First-principles data

K5NaS3 [P-62m], on the lattice of K5NaSe3 by r2SCAN -> theoretical electronic band gap 1.6 eV
ordered Cd$_{0.5}$Hg$_{0.5}$S$_{0.5}$Se$_{0.5}$ [P3m1, trigonal], +1.5% uniaxial deformation along [11$\bar{2}$0], cell otherwise fixed by Stillinger-Weber (force field) (remark: without LO-TO splitting) -> highest optical phonon frequency at Γ 354 1/cm
Ni3Cu3Sn2 [Pm] by MACE-MPA-0 (machine-learned potential) -> incompressibility 135 GPa
TaHfN$_{2}$ [P$\bar{6}$m2, hexagonal], ε_[0001] = +1%, uniaxial by PBEsol -> cell length a 3.010 Å, unit-cell parameter c 5.563 Å, crystal density 14.74 g cm⁻³, avg. NN distance r$_{NN}$ 2.211 Å, shortest bond length from N to its first coordination sphere 2.197 Å, longest N–X distance (X = first-shell neighbor) 2.255 Å
In$_{4}$SbN$_{3}$ [P$\bar{4}$3m, cubic] by LDA -> mean atomic volume 19 Å^3/atom
sulphur [Pm$\bar{3}$m, cubic] by r2SCAN (remark: doubtful) -> average electron speed at the Fermi level 15.56 10⁵ m/s
ordered Ge$_{0.5}$Sn$_{0.5}$O$_{2}$ [P$\bar{6}$m2, hexagonal] by HSE06@PBE -> theoretical electronic band gap 4.0 eV
GdCsGeSe$_{4}$ [P2$_{1}$2$_{1}$2$_{1}$, orthorhombic] by PBE+U -> net magnetic moment μ 1.0 μ_B/atom
B4 magnesia by TPSS -> electron band mass 0.34 m₀
rock-salt MgS [Fm-3m] by MACE-MPA-0 (machine-learned potential) -> longitudinal wave velocity of the polycrystalline aggregate 7.293 km s⁻¹, polycrystalline transverse sound velocity 4.322 km s⁻¹, Debye characteristic temperature from elastic data 546.5 K
GaNaF$_{4}$ [Cmcm, orthorhombic] by PBEsol -> crystal density 2.922 g cm⁻³, avg. NN distance r$_{NN}$ 1.861 Å, cell length a 7.365 Å, b-axis length 7.569 Å, unit-cell parameter c 6.880 Å, mean bond length between the Ga site and its 4 nearest neighbours 1.785 Å
ordered W$_{0.75}$Mo$_{0.25}$S$_{2}$, ultrathin sheet, -2% in-plane uniaxial strain perpendicular to the shortest lattice vector by PBEsol -> strain energy 5.587 meV/atom, σ$_{2D}$ (uniaxial, tensile positive) -3.055 N/m
rutile ruthenium(IV) oxide, -2.4% (001) biaxial strain by MACE-MPA-0 (machine-learned potential) -> mean atomic volume 11 Å^3/atom [experiment: unstrained RuO2 (P42/mnm): volume = 10.45 Å³/atom (diffraction)]
SnInAu$_{2}$Ni [P3m1, trigonal], 3 GPa by PET-MAD-S 1.6 (machine-learned potential) -> mean atomic volume 19 Å^3/atom
Hf2Sn2TeS3Se4, atomically thin sheet, biaxially strained in plane by +2% by PBEsol -> strain energy 7.107 meV/atom, mean in-plane 2D stress (positive = tensile) 1.246 N/m
erbium arsenide [Fm$\bar{3}$m, cubic] by PBEsol (remark: not the ground state) -> mean atomic volume 23 Å^3/atom [experiment: volume = 23.54 Å³/atom (diffraction)]